Hf2N (No. 136), +1% biaxial strain in the (001) plane / DFT (PBEsol) / unit cell dimension a: 5.340 Å / length of lattice vector c: 3.205 Å / ρ: 13.48 g/cm^3 / average distance from each atom to its closest neighbor: 2.224 Å / minimum distance from Hf to its nearest neighbors: 2.224 Å / distance from hafnium to the furthest atom in its first coordination sphere: 2.234 Å
MnFe3PdNi3 (No. 99), -0.5% uniaxial strain along [110] / DFT (PBE) / unit cell dimension a: 2.616 Å / length of lattice vector c: 14.29 Å / ρ: 8.579 g/cm^3 / average distance from each atom to its closest neighbor: 2.530 Å / minimum distance from Pd to its nearest neighbors: 2.616 Å / distance from palladium to the furthest atom in its first coordination sphere: 2.742 Å
Cr6OsO12 (No. 148) / PBE+U / unit cell dimension a: 9.164 Å / length of lattice vector c: 8.260 Å
fergusonite YNbO4 (C2/c), +1.5% uniaxial strain along [001] / DFT (PBEsol) / unit cell dimension a: 7.057 Å / unit cell dimension b: 10.87 Å / length of lattice vector c: 5.133 Å / ρ: 5.597 g/cm^3 / average distance from each atom to its closest neighbor: 1.952 Å / minimum distance from Y to its nearest neighbors: 2.304 Å; vs experiment: YNbO4 (C2/c): a = 7.645, b = 10.999, c = 5.317 Å (structure refinement by Weitzel & Schröcke, on the paper's own axes); unstrained YNbO4 (β-fergusonite, C2/c): density 5.57 g/cm³ (calculated from cell)
Ca2CuO2Cl2 (No. 139) / DFT (PBEsol) / unit cell dimension a: 3.830 Å / length of lattice vector c: 14.91 Å / ρ: 3.745 g/cm^3 / average distance from each atom to its closest neighbor: 2.307 Å; vs experiment: a = 3.868, c = 15.032 Å (single crystal, 293 K, single-crystal X-ray diffraction)
Mo4SSe7 (Cm), +1.6% biaxial strain in the (100) plane / PBE+D3(BJ) / unit cell dimension a: 25.81 Å / unit cell dimension b: 3.314 Å / length of lattice vector c: 5.737 Å / ρ: 6.725 g/cm^3 / average distance from each atom to its closest neighbor: 2.506 Å / minimum distance from Mo to its nearest neighbors: 2.413 Å
Zn2GaAl3O8 (No. 8), +2% uniaxial strain along [010] / DFT (PBEsol) / unit cell dimension a: 17.09 Å / unit cell dimension b: 3.152 Å / length of lattice vector c: 5.292 Å / ρ: 4.799 g/cm^3 / average distance from each atom to its closest neighbor: 1.901 Å / minimum distance from Zn to its nearest neighbors: 1.947 Å
TiV4Zn3 (No. 72) / DFT (PBE) / unit cell dimension a: 9.868 Å / unit cell dimension b: 9.893 Å / length of lattice vector c: 4.685 Å
GdFe4Si2 (P42/mnm) / PBE+U / unit cell dimension a: 7.132 Å / length of lattice vector c: 3.732 Å
LiMg6InO8 (No. 123), +0.75% biaxial strain in the (110) plane / DFT (PBE) / unit cell dimension a: 4.314 Å / length of lattice vector c: 8.746 Å / ρ: 4.036 g/cm^3 / average distance from each atom to its closest neighbor: 2.100 Å / minimum distance from Mg to its nearest neighbors: 2.011 Å / distance from magnesium to the furthest atom in its first coordination sphere: 2.362 Å
Sn4Ge3Si5 (Cm), +2% biaxial strain in the (100) plane / DFT (PBEsol) / unit cell dimension a: 9.988 Å / unit cell dimension b: 4.217 Å / length of lattice vector c: 16.35 Å / ρ: 4.246 g/cm^3 / average distance from each atom to its closest neighbor: 2.490 Å / minimum distance from Ge to its nearest neighbors: 2.425 Å
2H-CuGaO2 (No. 194), +1% biaxial strain in the (0001) plane / DFT (PBE) / unit cell dimension a: 3.052 Å / length of lattice vector c: 11.52 Å / ρ: 5.906 g/cm^3 / average distance from each atom to its closest neighbor: 1.911 Å / minimum distance from Ga to its nearest neighbors: 2.030 Å / distance from gallium to the furthest atom in its first coordination sphere: 2.030 Å; vs experiment: unstrained CuGaO2 (R-3m): density 6.034 g/cm³ (X-ray)
Mg2TiGeO6 (No. 146), -2% biaxial strain in the (0001) plane / DFT-LDA / unit cell dimension a: 4.874 Å / length of lattice vector c: 13.81 Å / ρ: 4.649 g/cm^3 / average distance from each atom to its closest neighbor: 1.871 Å / minimum distance from Mg to its nearest neighbors: 1.988 Å / distance from magnesium to the furthest atom in its first coordination sphere: 2.127 Å
Ni2PCl (P-4m2), +3% biaxial strain in the (001) plane / DFT (PBE) / unit cell dimension a: 3.202 Å / length of lattice vector c: 6.455 Å / ρ: 4.611 g/cm^3 / average distance from each atom to its closest neighbor: 2.225 Å / minimum distance from Cl to its nearest neighbors: 2.376 Å / distance from chlorine to the furthest atom in its first coordination sphere: 2.376 Å
ordered Hf0.75Zr0.25O2 (No. 115) / DFT (PBEsol) / unit cell dimension a: 3.565 Å / length of lattice vector c: 10.30 Å / ρ: 9.568 g/cm^3 / average distance from each atom to its closest neighbor: 2.064 Å
TiNbO4 (I-4m2), +1.2% biaxial strain in the (001) plane / DFT (PBE) / unit cell dimension a: 3.974 Å / length of lattice vector c: 9.606 Å / ρ: 4.482 g/cm^3 / average distance from each atom to its closest neighbor: 2.018 Å / minimum distance from O to its nearest neighbors: 2.014 Å / distance from oxygen to the furthest atom in its first coordination sphere: 2.027 Å